Calculated properties

PBEsol+DMFT predicts that NiSi2 (I4/mcm) (on the lattice of NiAl2) has a maximum PM-phase persistent d-shell moment of 0.031 Bohr magnetons, a maximum short-time (τ = 0) d-shell moment of 0.990 Bohr magnetons and a quasiparticle mass renormalisation of 1.103.
r2SCAN meta-GGA gives Pt2NiCuAl2 (R3m) (+2.25% shear strain between [1-100] and [11-20]) a lowest zone-center optical phonon frequency (negative if imaginary) of 65.28 1/cm.
HSE06+D3(BJ) predicts that HfTeSe4 (C2/m) has a volume per atom of 24.9 Å^3/atom.
DFT (PBEsol) gives Rb2CaCl2I2 (I4/mmm) a single-crystal elastic constant C13 of 5.65 GPa, a single-crystal elastic constant C33 of 27.15 GPa, a single-crystal elastic constant C44 of 3.72 GPa, a Poisson's ratio from the Hill-averaged bulk and shear moduli of 0.293, an aggregate compressional wave velocity V_P of 2.817 km s⁻¹ and an aggregate shear-wave velocity V_S of 1.523 km s⁻¹.
BEEF-vdW gives PdAgO2 (Pmmm) (-2% biaxial strain in the (001) plane) (remark: without LO-TO splitting) a highest-frequency Γ mode without LO–TO splitting of 503 1/cm.
DFT (PBEsol) gives Al2BAs3 (P3m1) (at 3 GPa) a volume per atom of 19.2 Å^3/atom.
HSE06 hybrid DFT predicts that ordered Cs0.5Rb0.5Al0.5In0.5O2 (P2/m) has a calculated E_gap of 3.95 eV.
r2SCAN meta-GGA gives Ba2Ga3Si (P-6m2) a formation energy per atom of -0.56 eV atom⁻¹.
DFT (PBEsol) gives Ti2PtAl3 (Cmmm) a Debye temperature Θ_D from the average sound velocity of 451.0 K.
MACE-MPA-0 (machine-learned potential) gives Zn7S3Te4 (Imm2) a volume per atom of 25.5 Å^3/atom.
DFT (PBEsol) predicts that LaHf2Al4 (I4/mmm) has an electronic density of states near the Fermi level (within about 0.2 eV) of 0.931 states/eV per atom, a single-crystal elastic constant C11 of 163.5 GPa, a single-crystal elastic constant C12 of 67.34 GPa, a single-crystal elastic constant C13 of 54.32 GPa, a single-crystal elastic constant C33 of 122.6 GPa and a single-crystal elastic constant C44 of -12.97 GPa.
PET-OMAD-S (machine-learned potential) gives TiAl (P-6m2) a single-crystal elastic constant C44 of 70.36 GPa, a Poisson's ratio from the Hill-averaged bulk and shear moduli of 0.242, an aggregate compressional wave velocity V_P of 6.414 km s⁻¹, an aggregate shear-wave velocity V_S of 3.741 km s⁻¹ and a Debye temperature Θ_D from the average sound velocity of 489.8 K. Experimentally, TiAl (γ, P4/mmm) has a Poisson's ratio of 0.238.
DFT (PBEsol) predicts that SiO2 (P6322) (+2.25% shear strain between [11-20] and [1-100]) has an isotropically averaged refractive index n(λ → ∞) of 1.476. As measured, unstrained SiO2 (cristobalite) has a refractive index of 1.487 (at 589 nm).
HSE06 hybrid DFT predicts that CsCl-type BaTe (at 3 GPa) has a calculated E_gap of 1.30 eV.
DFT (PBEsol) gives SrCd5O6 (C2/m) an electron effective mass of 0.19 mₑ.
HSE03+SOC gives SrPd2P2 (P4/mmm) a calculated E_gap of 0.00 eV. In the lab, SrPd2P2 (I4/mmm) shows a band gap of 0 eV (a metal, no gap).
r2SCAN meta-GGA gives Al4PN2Sb (Pm) a volumetric mass density of 3.857 g/cc, an average nearest-neighbor distance ⟨d_NN⟩ of 2.056 angstrom, a unit cell dimension a of 4.830 angstrom, a lattice parameter b of 3.315 angstrom, a c-axis lattice parameter of 7.762 angstrom and a ∠(a, c) of the conventional cell of 90.83 degrees.
PBEsol+D3(BJ) gives zinc-blende MgSe (F-43m) a calculated E_gap of 2.66 eV. As measured, it has a band gap of 4.05 eV (zinc blende, 300 K).
DFT (PBEsol) predicts that TiSi (P6_3/mmc) has a formation energy per atom of -0.60 eV atom⁻¹. When TiSi (Pnma) is measured, the formation enthalpy is -143 kJ/mol, or -0.741 eV/atom (mass spectrometry).
r2SCAN meta-GGA predicts that CoPt2Ni (P2/m) (+2.4% biaxial strain in the (001) plane) has a longest Pt–X distance (X = first-shell neighbor) of 2.774 angstrom and a lattice strain perpendicular to the (001) planes of -1.534 %.
MEAM (force field) predicts that V2Pd (Fd-3m) has an arithmetic mean of the Voigt and Reuss shear moduli of 92.38 GPa, a VRH Young's modulus of 237.9 GPa, a Poisson's ratio from the Hill-averaged bulk and shear moduli of 0.287, an aggregate compressional wave velocity V_P of 6.117 km s⁻¹, an aggregate shear-wave velocity V_S of 3.341 km s⁻¹ and a Debye temperature Θ_D from the average sound velocity of 461.0 K.
WC gives ScGaO3 (Pcca) a calculated E_gap of 3.70 eV.
DFT (PBEsol) gives Ti2TaSn (P4/mmm) an electrical resistivity at 300 K of 29.5 uOhm cm.
DFT (PBEsol) predicts that Cu2SiS3 (Cmc2_1) (+1% uniaxial strain along [100]) has a static k value of 10.8.
Stillinger-Weber (force field) predicts that CdHg4Se3Te2 (Imm2) has an arithmetic mean of the Voigt and Reuss shear moduli of 17.93 GPa, a VRH Young's modulus of 47.76 GPa, a Poisson's ratio from the Hill-averaged bulk and shear moduli of 0.332, an aggregate compressional wave velocity V_P of 3.038 km s⁻¹, an aggregate shear-wave velocity V_S of 1.524 km s⁻¹ and a Debye temperature Θ_D from the average sound velocity of 163.3 K.
vdW-DF2 gives Mg2Cd3ZnO6 (C2) (remark: doubtful: it includes the strain energy of another functional's geometry) a formation energy per atom of -1.82 eV atom⁻¹.
rev-vdW-DF2 predicts that BN (P-6m2) (at 1.5 GPa) (remark: without LO-TO splitting) has a highest-frequency Γ mode without LO–TO splitting of 1359 1/cm. When BN (hexagonal, AA' stacking, P63/mmc) at ambient pressure is measured, the highest zone-centre phonon is 1367 cm⁻¹ (infrared spectroscopy).
DFT-LDA predicts that KAg2SbSe4 (I-42m) (+1% biaxial strain in the (100) plane) has an electronic density of states near the Fermi level (within about 0.2 eV) of 0.022 states/eV per atom.
B1WC predicts that AgAlS2 (P3m1) has a calculated lowest direct bandgap of 2.897 eV. As measured, AgAlS2 (chalcopyrite, I-42d) has a band gap of 3.13 eV.
r2SCAN meta-GGA predicts that RuSn2 (I4/mcm) has a volume per atom of 19.6 Å^3/atom. In experiments on it, the volume is 19.37 Å³/atom (diffraction).
HSE06 hybrid DFT gives Be4Se3S (Amm2) a maximum zone-centre phonon frequency ω_max of the modelled cell of 589.7 1/cm and a ΔH_mix relative to BeS (P42/mnm) and BeSe (P42/mnm) of 10.88 meV atom⁻¹.
PET-OMAD-S+D3(BJ) (machine-learned potential) gives Be2Hg4TeSe5 (Cm) a lowest zone-center optical phonon frequency (negative if imaginary) of 25.23 1/cm.